Computed values

Within DFT (PBEsol), Ge4CuSSe4 (R3m) (remark: without LO-TO splitting) is found to have a top zone-centre optical mode of 320 cm⁻¹.

Within DFT (PBEsol), Co2Si (P-62m) (remark: without LO-TO splitting) is found to have a top zone-centre optical mode of 516 cm⁻¹.

Ta4Rh (I4/m) was studied in rev-vdW-DF2 (remark: without LO-TO splitting), where its top zone-centre optical mode equals 189 cm⁻¹.

Within PET-OMat-S (machine-learned potential), TiRu2RhAl2 (Cmmm) (remark: without LO-TO splitting) is found to have a top zone-centre optical mode of 335 cm⁻¹.

Within DFT (PBEsol), HfZrMoIr (F-43m) (remark: without LO-TO splitting) is found to have a top zone-centre optical mode of 201 cm⁻¹.

KAuSe2 (P4/mbm) was studied in r2SCAN+D3(BJ) (remark: without LO-TO splitting), where its top zone-centre optical mode equals 228 cm⁻¹. In the lab, it shows a highest zone-centre phonon of 231 cm⁻¹ (far-infrared absorption).

AlB2P3 (P3m1) (lattice fixed to that of AlB2As3) was studied in PET-MAD-S 1.6 (machine-learned potential) (remark: without LO-TO splitting), where its top zone-centre optical mode equals 678 cm⁻¹.

Within HSE06 hybrid DFT, LaAuSO2 (P21) (-3.6% biaxial strain in the (001) plane) (remark: without LO-TO splitting) is found to have a top zone-centre optical mode of 626 cm⁻¹.

La2ZnTiO6 (R-3) was studied in r2SCAN+D3(BJ)-ATM (remark: without LO-TO splitting), where its top zone-centre optical mode equals 728 cm⁻¹.

Within r2SCAN meta-GGA, CoCuSn2 (I-4m2) (remark: doubtful; without LO-TO splitting) is found to have a top zone-centre optical mode of 181 cm⁻¹.

In3GaNAs3 (R3m) was studied in r2SCAN meta-GGA (remark: without LO-TO splitting), where its top zone-centre optical mode equals 511 cm⁻¹.

Within HSE06 hybrid DFT, CsScCdF6 (P312) (remark: without LO-TO splitting) is found to have a top zone-centre optical mode of 480 cm⁻¹.

Within MACE-MPA-0 (machine-learned potential), VW3 (Immm) (remark: without LO-TO splitting) is found to have a top zone-centre optical mode of 270 cm⁻¹.

LuCN2F (Cmcm) was studied in DFT-LDA (remark: without LO-TO splitting), where its top zone-centre optical mode equals 2131 cm⁻¹.

scheelite-type LuVO4 (+2.4% biaxial strain parallel to (110), zero out-of-plane strain) was studied in DFT (PBEsol) (remark: without LO-TO splitting), where its top zone-centre optical mode equals 806 cm⁻¹. In the lab, unstrained LuVO4 (I41/a) shows a highest zone-centre phonon of 830 cm⁻¹ (Raman).

YNiB2 (Amm2) (uniaxially strained by +0.75% along [100]) was studied in r2SCAN meta-GGA (remark: without LO-TO splitting), where its top zone-centre optical mode equals 1021 cm⁻¹.

Within rev-vdW-DF2, ordered GaTe0.5Se0.5 (R3m) (remark: without LO-TO splitting) is found to have a top zone-centre optical mode of 281 cm⁻¹.

Within DFT (PBEsol), Ge2Si (Imm2) (remark: without LO-TO splitting) is found to have a top zone-centre optical mode of 401 cm⁻¹.

Within r2SCAN meta-GGA, In2AlGaP3As (Cm) (+1% biaxial strain in the (010) plane) (remark: without LO-TO splitting) is found to have a top zone-centre optical mode of 394 cm⁻¹.

Within r2SCAN meta-GGA, CsPbBr3 (I4/mcm) (+1.6% biaxial strain parallel to (110), zero out-of-plane strain) (remark: without LO-TO splitting) is found to have a top zone-centre optical mode of 150 cm⁻¹.

Within r2SCAN meta-GGA, wurtzite BN (remark: without LO-TO splitting) is found to have a top zone-centre optical mode of 1143 cm⁻¹. When BN (hexagonal, AA' stacking, P63/mmc) is measured, the highest zone-centre phonon is 1366 cm⁻¹ (Raman spectroscopy).

SiN2 (Pa-3) (+1.2% equibiaxial strain in (001)) was studied in r2SCAN meta-GGA (remark: without LO-TO splitting), where its top zone-centre optical mode equals 1002 cm⁻¹.

Within DFT (PBEsol), Cu3S2Se (R3m) (remark: without LO-TO splitting) is found to have a top zone-centre optical mode of 334 cm⁻¹.

Within DFT (PBEsol), LaTiTaO6 (P-31c) (remark: without LO-TO splitting) is found to have a top zone-centre optical mode of 742 cm⁻¹.